Task: estimate the HISS+SOC result for BaGa2Ge2 in #139 (on the lattice of BaSn2Ge2).
Answer: average DOS within approximately ±0.2 eV of the Fermi level 0.571 states/eV per atom

Task: estimate the r²SCAN+rVV10 result for Cs2KNaOAt2 in Immm (remark: doubtful: the cell and its end members may not have kept one structure).
Answer: ΔE_mix vs. I4/mmm Cs2Na2OAt2 and I4/mmm Cs2K2OAt2 -1.307 meV per atom

Q: What does r2SCAN meta-GGA give for TiNiSi4 in #123 (+1.6% biaxial strain in the (100) plane)?
A: The average DOS within approximately ±0.2 eV of the Fermi level is 0.351 states/eV per atom, the direction-averaged ω_p is 3.958 eV, the directionally averaged resistivity–mean free path product is 16.54 10⁻¹⁶ Ω m², the energy relative to the unstrained structure is 6.976 meV per atom and the average in-plane stress (tensile positive) is 4.734 GPa.

Task: estimate the GGA-PBEsol result for CaAuIn2 in #63.
Answer: average DOS within approximately ±0.4 eV of the Fermi level 0.323 states/eV per atom and largest normal-mode wavenumber at the simulation cell's Brillouin-zone center 180.3 cm^-1

Q: What does r2SCAN meta-GGA give for Ga2Al2As3P in #160?
A: The E_f is -0.56 eV/atom.

Q: What does r²SCAN-L give for Ca2HgPb in #225?
A: The average volume per atom is 28.6 Å³/atom.

Q: What does rev-vdW-DF2 give for BaSrMgB2S6 in Cm?
A: The computed E_g (direct) is 1.711 eV.

Q: What does rev-vdW-DF2 give for TeSe2 in #166 (+3% biaxial strain in the (0001) plane)?
A: The energy relative to the unstrained structure is 11.81 meV per atom and the average in-plane stress (tensile positive) is 2.165 GPa.

Q: What does r²SCAN+D3(BJ)-ATM give for Na2LiAlH6 in Fm-3m?
A: The computed band gap is 3.45 eV.

Task: estimate the r2SCAN meta-GGA result for chromium disilicide in #70 (+1% biaxial strain in the (001) plane).
Answer: average volume per atom 11.7 Å³/atom
Experiment gives unstrained CrSi2 (P6422) a volume of 12.02 Å³/atom (diffraction).

Q: What does r2SCAN meta-GGA give for MgHg2ZnTe4 in #25 (on the lattice of CdHg2ZnTe4)?
A: The average nearest-neighbor distance ⟨d_NN⟩ is 2.740 Å and the mean distance between the magnesium site and the 4 closest atoms is 2.805 Å.

Task: estimate the PET-MAD-S 1.6 (machine-learned potential) result for Cu6SnWSeS7 in R3m.
Answer: E_f -0.49 eV/atom